Simulation summary

Within GGA-PBEsol, BaCaZr2O6 [Fm-3m] is found to have a lowest optical phonon frequency at Γ (imaginary shown as negative) of -194.6 cm-1.
Cd2ZnNa6 [No. 12] was studied in GGA-PBE, where its lowest optical phonon frequency at Γ (imaginary shown as negative) equals 24.46 cm-1.
Within r²SCAN, Zn2SiO4 [I-42d] (-1.5% biaxial strain in the (001) plane) is found to have a calculated lowest direct bandgap of 3.487 eV. When unstrained Zn2SiO4 (willemite, R-3) is measured, the band gap is 5.4 eV.
MgCNi3 [Pm-3m] was studied in GGA-PBE, where its electronic density of states near the Fermi level (within about 0.2 eV) equals 0.877 states/eV per atom, its ħω_p (directional average) equals 3.280 eV and its direction-averaged ρλ equals 11.56 10⁻¹⁶ Ω m². As measured, MgCNi3 (Pm-3m) has a plasma energy of 2.11 eV (polycrystal, 300 K, Drude-Lorentz fit to infrared conductivity).